How well do first-principles methods describe Hf5GaSn3 (P63/mcm)?

### Lattice constant c
| source | value | notes |
|---|---|---|
| GGA-PBEsol | 5.755 Å | calculated |
| measured | 5.786 Å | single crystal, single-crystal X-ray diffraction |

### Lattice constant a
| source | value | notes |
|---|---|---|
| GGA-PBEsol | 8.538 Å | calculated |
| measured | 8.556 Å | single crystal, single-crystal X-ray diffraction |